{"compound": "Zn2SnSiP4", "space_group": "I-4", "method": "DD-RSH-CAM with spin-orbit coupling", "calculated band gap [eV]": 2.0}
{"compound": "Ca2Zn6Al", "space_group": "R-3m", "method": "r2SCAN+rVV10", "calculated band gap [eV]": 0.0}
{"compound": "MgZnS2 (magnesium zinc sulfide)", "space_group": "Pna21", "method": "DD-r2SCANH with spin-orbit coupling", "calculated band gap [eV]": 4.9}
{"compound": "Bi8CoIn3Nb4O28", "space_group": "P2", "method": "HSE06", "calculated band gap [eV]": 3.7}
{"compound": "CaCdO2 (calcium cadmium oxide)", "space_group": "R-3m", "experiment": "Cd0.5Ca0.5O (alloy, Fm-3m): optical gap 2.83 eV", "method": "r2SCAN", "calculated band gap [eV]": 2.5}
{"compound": "RbLaW2O8 (rubidium lanthanum tungstate)", "space_group": "C2/m", "method": "DD-r2SCANH with spin-orbit coupling", "calculated band gap [eV]": 6.3}
{"compound": "Zr3SiO8", "space_group": "I-42m", "method": "r2SCAN+rVV10", "calculated band gap [eV]": 4.5}
{"compound": "LiSn2VO6 (lithium tin vanadium oxide)", "space_group": "P21/c", "method": "r2SCAN+U", "calculated band gap [eV]": 0.9}
{"compound": "ZnAu2SnTe3S", "space_group": "Cc", "method": "r2SCAN+rVV10", "calculated band gap [eV]": 0.5}
{"compound": "Ba2MnRuO6 (barium manganese ruthenium oxide)", "space_group": "C2/m", "method": "HSE06", "calculated band gap [eV]": 2.0}
{"compound": "Ca6Al2O (calcium aluminum oxide)", "space_group": "C2/m", "method": "HSE06", "calculated band gap [eV]": 0.0}
{"compound": "CdZr(AsO4)2", "space_group": "I-4m2", "method": "r2SCAN", "calculated band gap [eV]": 4.0}
{"compound": "Cu3Ni4MnV16O48", "space_group": "C2", "method": "HSE06", "calculated band gap [eV]": 2.5}
{"compound": "Mg26BeSe27 (magnesium beryllium selenide)", "space_group": "Fm-3m", "method": "B3LYP", "calculated band gap [eV]": 3.0}
{"compound": "Pd-Cu-Al compound Pd2CuAl4", "space_group": "P4/mmm", "method": "r2SCAN", "calculated band gap [eV]": 0.0}
{"compound": "Ga12Al4P15N", "space_group": "R3m", "method": "r2SCANh", "calculated band gap [eV]": 2.0}
{"compound": "Ti-Rh-Sn compound TiRhSn", "space_group": "F-43m", "method": "PBEsol", "calculated band gap [eV]": 0.0}
{"compound": "YIn3N4 (yttrium indium nitride)", "space_group": "Cm", "method": "HSE06", "calculated band gap [eV]": 1.3}
{"compound": "Mg2SeS", "space_group": "R-3m", "method": "DD-r2SCANH with spin-orbit coupling", "calculated band gap [eV]": 3.6}
{"compound": "SrZr(PO4)2", "space_group": "P-1", "method": "r2SCAN+rVV10", "calculated band gap [eV]": 4.9}
{"compound": "RbNdO2 (rubidium neodymium oxide)", "space_group": "R-3m", "method": "r2SCAN", "remark": "4f levels left out", "calculated band gap [eV]": 3.9}
{"compound": "Rb3K(TeO3)2", "space_group": "P-3m1", "method": "HSE06", "calculated band gap [eV]": 4.7}
{"compound": "YZrO3", "space_group": "C2", "system": "start: r²SCAN", "method": "GW (G0W0@r2SCAN)", "calculated band gap [eV]": 1.5}
{"compound": "MgNi2F6", "space_group": "P-31m", "method": "HSE06", "calculated band gap [eV]": 6.2}